Calculated properties

compound & space group & system & experiment & method & remark & ω_max(Γ) [cm-1] \\
\hline
chromium disilicide & No. 70 & +3% isotropic strain within the (001) plane & CrSi2 (P6222): highest zone-centre phonon 456 cm⁻¹ (the highest Raman-active mode, at 295 K, by Raman spectroscopy, on a single crystal) & r2SCAN meta-GGA & without LO-TO splitting & 510 \\